At the HSE06@PBE level, Al2S3 (space group Cc) (on the lattice of Ga2S3) shows a calculated smallest direct gap of 4.016 eV. As measured, unstrained Al2S3 (α, P61) has a band gap of 4.1 eV (300 K). At the r2SCAN level, SnO2 (space group P6222) shows a volume of 22.7 Å³/atom. When SnO2 (P42/mnm) is measured, the volume is 11.91 Å³/atom (diffraction). At the PBE level, Mg$_3$CdZn$_2$Te$_6$ (space group Pm) shows a calculated smallest direct gap of 1.182 eV. At the PBE level, CdZn$_6$Se$_2$Te$_5$ (space group R3m) shows a calculated smallest direct gap of 0.190 eV. According to rigid-ion Morse (force field), Mg2ZrTiO6 (space group P4/mmm) (at 5 GPa, started as Cmmm) has a volume of 12.2 Å³/atom. At the PBE level, CrFeBSb (space group Pmn2$_1$) shows a magnetic moment of 0.92 μB/atom. According to r2SCAN, La3TiBi2O9 (space group Cmmm) has a density of states within about 0.4 eV of the Fermi level of 0.510 states/eV per atom. At the PBEsol level, AuCu$_5$Sn$_6$ (space group C2/m) (uniaxially strained by +1.5% along [100]) shows a volume of 19.1 Å³/atom. According to PBE, La$_2$NiAlO$_6$ (space group C2/m) has a mean distance from the Ni site to its 6 nearest neighbours of 1.987 Å. According to PBEsol, Nb$_2$C (space group P$\bar{3}$m1) has a density of states within about 0.2 eV of the Fermi level of 0.479 states/eV per atom. According to WC, MoPt (space group P$\bar{6}$m2) (biaxially strained by -1% in the (0001) plane) has a calculated band gap of 0.00 eV. According to SCAN, InScGaAlSe$_6$ (space group R3) has a calculated smallest direct gap of 1.321 eV. At the PBE level, TaMo$_5$N$_6$ (space group P3m1) shows a density of states within about 0.4 eV of the Fermi level of 0.727 states/eV per atom. According to PBE, Li$_4$AgInSn$_2$ (space group R$\bar{3}$m) (uniaxially strained by +1.5% along [11$\bar{2}$0]) has a mean transverse strain of -0.389 %. At the PBEsol level, ZrAl (space group P4/mmm) shows a lowest optical phonon at the zone centre (negative if imaginary) of 239.0 cm⁻¹. At the PBE+D3(BJ) level, TaPt$_3$S$_6$Se$_2$ (space group P2/m) (biaxially strained by +1% in the (100) plane) (remark: doubtful: the average over energy may be far from the value at the Fermi level itself, and can even change the other way) shows a density of states within about 0.4 eV of the Fermi level of 0.337 states/eV per atom.